DFT results

Task: estimate the vdW-DF-cx result for AuGa3 (space group Pm-3n, No. 223) (at 10 GPa) (remark: doubtful).
Answer: density of states N(E) averaged over approximately EF ± 0.2 eV 0.371 states/eV per atom

Task: estimate the DFT-PBE result for CoFe2Mn (space group P4/mmm, No. 123).
Answer: net spin moment 0.00 μB per atom

Q: What does DFT (LDA) give for Al3O8ScZn2 (space group Cm, No. 8)?
A: The calculated band gap is 2.49 eV.

Q: What does DFT (LDA) give for AgIn (space group Fd-3m, No. 227)?
A: The average volume per atom is 19.4 Å^3/atom.

Q: What does PBE+D3 give for Br2PRb5 (space group P4/mmm, No. 123)?
A: The directional harmonic mean hole mass ⟨1/mh*⟩⁻¹ is 1.930 m_e.

Task: estimate the DFT-PBEsol result for ordered Mg0.5Hg0.5S (space group R3m, No. 160) ((0001) biaxial strain, ε∥ = +3%, ε⊥ = 0).
Answer: min. optical phonon freq. at Γ (imag. as negative) 49.20 cm^-1

Q: What does DFT-PBEsol give for NbP2V (space group P3m1, No. 156) (at 6 GPa)?
A: The density of states N(E) averaged over approximately EF ± 0.2 eV is 0.656 states/eV per atom.

Measurements on unstrained BP (zinc blende, F-43m) find a highest zone-centre phonon of 794 cm⁻¹ (300 K, Raman scattering).
Q: What does PBE+D3(BJ) give for cubic boron phosphide (uniaxially strained by -2% along [110]) (remark: without LO-TO splitting)?
A: The maximum zone-center phonon frequency (no LO-TO splitting) is 852 cm^-1.

Task: estimate the DFT (LDA) result for AuCuSn2 (space group Pnnm, No. 58) (under biaxial strain of +3% in the (100) plane).
Answer: calculated band gap 0.00 eV

Task: estimate the DFT-PBE result for lanthanum zirconate (La2Zr2O7) (space group Fd-3m, No. 227) (+4.5% strain along [001], no Poisson relaxation).
Answer: calculated minimum direct band gap 3.908 eV

In the lab, CdV2O6 (C2/m) shows a volume of 12.01 Å³/atom (diffraction).
Task: estimate the DFT-PBE result for cadmium metavanadate (CdV2O6) (space group C2/m, No. 12).
Answer: average volume per atom 14.8 Å^3/atom

Q: What does PBE+U give for Mn4ZnAlO8 (space group F-43m)?
A: The ΔEf is -2.15 eV/atom.

Q: What does HSE06@PBE give for BaSn3O4 (space group Cm)?
A: The calculated band gap is 1.42 eV.

Q: What does DFT-PBEsol give for MnNi3O4 (space group P2/m) (-1% biaxial strain in the (001) plane)?
A: The d_max from O to its first coordination shell is 2.102 Å and the strain along the (001) plane normal is 0.997 %.

When Bi (R-3m) at ambient pressure is measured, the bulk modulus is 32 GPa (298 K).
Task: estimate the WC result for bcc bismuth (at 0.5 GPa).
Answer: bulk modulus B 63 GPa

Q: What does GFN1-xTB (tight binding) give for ordered Sn0.4Ge0.3Si0.3 (space group Imm2, No. 44) (uniaxially strained by -1.5% along [001])?
A: The E(ε) − E(0) is 0.914 meV/atom and the uniaxial stress (+ tensile, − compressive) is -0.660 GPa.

Q: What does DFT-PBE give for antiperovskite Ca3OSn (under biaxial strain of -1.5% in the (001) plane) (remark: without LO-TO splitting)?
A: The maximum zone-center phonon frequency (no LO-TO splitting) is 307 cm^-1.

Q: What does DFT-PBE give for CMoNbSi (space group P3m1, No. 156) (in the WMoCSi lattice)?
A: The calculated band gap is 0.00 eV.

Q: What does DFT-PBE give for CrMo2Sc (space group P2/m, No. 10)?
A: The density of states N(E) averaged over approximately EF ± 0.2 eV is 1.099 states/eV per atom, the avg. Fermi velocity vF is 3.393 10⁵ m/s, the Hill-averaged shear modulus GH is 55.92 GPa, the aggregate Young's modulus Y (VRH) is 151.9 GPa, the Poisson's ratio νH in the Hill approximation is 0.358 and the longitudinal sound velocity vl (polycrystalline) is 5.769 km/s.

Task: estimate the DFT-PBE result for ordered CdS0.5Se0.5 (space group P-4m2, No. 115).
Answer: average volume per atom 27.9 Å^3/atom

Measurements on Ge3Ru2 (P-4c2) find a band gap of 0.34 eV (high-temperature, thermal gap).
Q: What does PW91 give for high-temperature Ge3Ru2?
A: The calculated minimum direct band gap is 0.345 eV.

When Na3SbO4 (P2/c) is measured, the volume is 12.21 Å³/atom (diffraction).
Q: What does DFT-PBEsol give for sodium orthoantimonate (Na3SbO4) (space group P-43n, No. 218)?
A: The average volume per atom is 15.1 Å^3/atom.

Q: What does DFT-PBE give for GeN2OSi (space group Cc, No. 9) (under biaxial strain of +1.5% in the (001) plane)?
A: The average volume per atom is 13.5 Å^3/atom.

Task: estimate the SevenNet-0+D3(BJ) (machine-learned potential) result for BiHf2NaO6 (space group P4/mmm, No. 123).
Answer: average volume per atom 13.6 Å^3/atom

Task: estimate the DFT-PBEsol result for rock-salt tin monoselenide (space group Fm-3m, No. 225) (under biaxial strain of +2% in the (001) plane).
Answer: E(ε) − E(0) 8.760 meV/atom and direction-averaged in-plane stress σip (positive for tension) 2.758 GPa

Task: estimate the SevenNet-0 (machine-learned potential) result for C2TaTi (space group P4/mmm, No. 123).
Answer: bulk modulus B 281 GPa

Q: What does HSE06@PBE give for Mg2OS (space group P4/mmm, No. 123)?
A: The calculated minimum direct band gap is 4.621 eV.

Q: What does DFT (r2SCAN) give for N2NbTi (space group Pmm2, No. 25)?
A: The bulk modulus B is 295 GPa.

Q: What does MACE-MPA-0 (machine-learned potential) give for MgSnP2 (space group I-42d) (remark: without LO-TO splitting)?
A: The maximum zone-center phonon frequency (no LO-TO splitting) is 343 cm^-1.

Q: What does LAK give for Al2N4ScY (space group Pmm2, No. 25) (under biaxial strain of -1.5% in the (100) plane)?
A: The me* is 0.39 m_e.

Task: estimate the DFT-PBEsol result for ordered Ta0.5Nb0.5C (space group P4/mmm, No. 123) (in the TaNbN2 lattice).
Answer: density of states N(E) averaged over approximately EF ± 0.2 eV 0.312 states/eV per atom

Task: estimate the DFT (r2SCAN) result for BaGe3O9Sr2 (space group P4/mmm, No. 123) (under biaxial strain of +1.5% in the (110) plane).
Answer: average volume per atom 11.6 Å^3/atom